Computed values

Within rev-vdW-DF2, ZrOI2 (space group R3m, No. 160) is found to have a density of 6.208 g cm⁻³, a mean NN distance of 2.637 angstrom, an a-axis lattice constant of 3.727 angstrom, a cell length c of 24.08 angstrom and an avg. NN distance at the Zr site (3 neighbors) of 2.152 angstrom.
ZnY2Pd3 (space group P4/mmm) (+2% biaxial strain in the (001) plane) was studied in DFT-PBEsol, where its V/N equals 18.8 A^3/atom.
TeO3 (space group R-3c) (-2.4% uniaxial strain along [0001]) was studied in DFT-HSE06, where its me* equals 0.56 mₑ.
Experiment gives CuI (F-43m) a volume of 27.74 Å³/atom (diffraction). γ-copper iodide was studied in PET-MAD-S 1.6 (machine-learned potential), where its V/N equals 27.2 A^3/atom.
A sheet of Ge2SeTe (+1.5% uniaxial strain along a shortest lattice vector) was studied in HSE12s (remark: doubtful), where its ionization energy equals 4.44 eV.
Experiment gives unstrained AgGaS2 (chalcopyrite, I-42d) a refractive index of 2.4. AgGaS2 (space group R3m) (on the lattice of AgAlS2) was studied in DFT-r2SCAN, where its strong-absorption onset (α = 10 μm⁻¹) equals 2.695 eV, its reflectivity at 589 nm equals 28.16 %, its RI at 589 nm equals 3.249, its 589 nm extinction coefficient equals 0.186, its RI at 193 nm equals 2.588 and its 193 nm extinction coefficient equals 1.837.
Within DFT-PBEsol, orthorhombic BaCu2Se2 is found to have a directionally averaged hole effective mass (harmonic mean) of 0.281 mₑ.
RbUO3Cl (space group P2_1/m, No. 11) (+3% strain along the [100] axis, no transverse cell relaxation) was studied in SG4, where its mean high-frequency relative permittivity equals 3.453 and its directionally averaged long-wavelength refractive index equals 1.858.
Ba3FeSn2O9 (space group P-3m1) (+1.6% uniaxial strain along [11-20]) was studied in DFT-PBEsol, where its net magnetic moment μ equals 0.27 μB per atom.
Ba2TiSnO6 (space group Fm-3m, No. 225) was studied in PBEsol+U, where its calculated minimum direct energy gap equals 2.784 eV.
MgHg2Be2Te5 (space group R3m) (at 1 GPa) was studied in DFT-HSE06, where its calculated minimum direct energy gap equals 1.416 eV.
Within DFT-PBEsol, Mg2Sn3O8 (space group C2/m, No. 12) (with the lattice vectors of Mg2Ru3O8) is found to have a Debye temperature derived from elastic moduli of 398.0 K.
Within DFT-r2SCAN, PtAg (space group Pmmn, No. 59) is found to have a DOS near EF (about ±0.4 eV) of 0.407 states/eV per atom.
Cs3K2AgSb2 (space group R-3m) was studied in DFT-r2SCAN, where its me* equals 0.21 mₑ.
Within DFT-r2SCAN, C6H7N3O3 (space group P2_1/c, No. 14) ((001) plane strained biaxially by +0.8%) (remark: doubtful) is found to have a directionally averaged hole effective mass (harmonic mean) of 5.236 mₑ.
Within r2SCAN+rVV10, RhAu8 (space group I4/mmm) (+3% uniaxial strain along [001]) is found to have a DOS near EF (about ±0.2 eV) of 0.428 states/eV per atom.